Computed values

Measurements on unstrained Ag0.5Ga0.5Ge0.5Se2 (alloy, I-42d) find a band gap of 1.86 eV. Within ωB97X, AgGaGeSe4 (I-4, #82) (+2.4% uniaxial deformation along [100]) is found to have a theoretical energy gap of 6.5 eV.
AlGaS2Te (Cc, #9) was studied in r²SCAN, where its mean high-frequency relative permittivity equals 5.481 and its zero-frequency electronic refractive index (directional average) equals 2.341.